Simulation summary

weberite-type La3NbO7 (Pnma, #62); r²SCAN; cell volume per atom: 15.1 Å³ per atom; vs lab value: volume = 14.94 Å³/atom (diffraction)
Li2SnTe3 (C2/m, #12); r²SCAN+rVV10; cell volume per atom: 26.6 Å³ per atom
Tm6ZnSb2 (P-62m); r²SCAN; cell volume per atom: 26.2 Å³ per atom
Al3SbTe3 (Pc, #7); r²SCAN+rVV10; cell volume per atom: 31.1 Å³ per atom
Na3CuCdMo3O12 (Ia-3); r²SCAN; cell volume per atom: 13.6 Å³ per atom
Y2HfS5 (Pnma); r²SCAN+rVV10; cell volume per atom: 20.0 Å³ per atom; vs lab value: volume = 19.96 Å³/atom (diffraction)
Yb3Ni7B2 (R-3m, #166); r²SCAN; cell volume per atom: 12.8 Å³ per atom
ilmenite-type CdTiO3; r²SCAN+U; cell volume per atom: 11.8 Å³ per atom; vs lab value: volume = 11.85 Å³/atom (diffraction)
NaSr3Fe8As8 (C2/m, #12); r²SCAN; cell volume per atom: 19.8 Å³ per atom
BeB2O4 (R-3, #148); r²SCAN; cell volume per atom: 7.1 Å³ per atom
CuHf3S6 (P31m, #157); GGA-PBEsol; cell volume per atom: 19.7 Å³ per atom
BaNd2Ir2H12Te (C2/m, #12); r²SCAN; cell volume per atom: 12.6 Å³ per atom
Sc3Sb2Se (Immm); r²SCAN; cell volume per atom: 23.8 Å³ per atom
ScTiC (R-3m, #166); r²SCAN; cell volume per atom: 15.3 Å³ per atom
CoNi4Al3 (Cmmm, #65); r²SCAN; cell volume per atom: 11.4 Å³ per atom
TlBi2In3S9 (P21/m, #11); r²SCAN; cell volume per atom: 24.6 Å³ per atom
Sc2CI (P63/mmc); r²SCAN+rVV10; cell volume per atom: 18.6 Å³ per atom
CoNi2Rh2IrPt4 (P4mm, #99); GGA-PBEsol; cell volume per atom: 13.3 Å³ per atom
Sr16Ti6IrTaO32 (P4/mmm, #123); r²SCANh; cell volume per atom: 13.7 Å³ per atom
RbK28Li3Si32 (R-3, #148), spin polarisation off; r²SCAN+rVV10; cell volume per atom: 30.7 Å³ per atom
Al5P3Te3 (P63, #173); r²SCAN; cell volume per atom: 28.7 Å³ per atom
(NH4)2MgRuF6 (I4/m, #87); HSE06; cell volume per atom: 7.8 Å³ per atom
CeYSb2 (R-3m); r²SCAN; cell volume per atom: 32.0 Å³ per atom
FeAl7Mo8O24 (Pm, #6); r²SCAN+U; cell volume per atom: 12.1 Å³ per atom